Simulation summary

- monoclinic LiYO2, (001) biaxial strain, ε = -2.4%: PET-OMat-S (machine-learned potential) average volume per atom 13 Å³/atom [observed: unstrained LiYO2 (P21/c): volume 12.87 Å³/atom (diffraction)]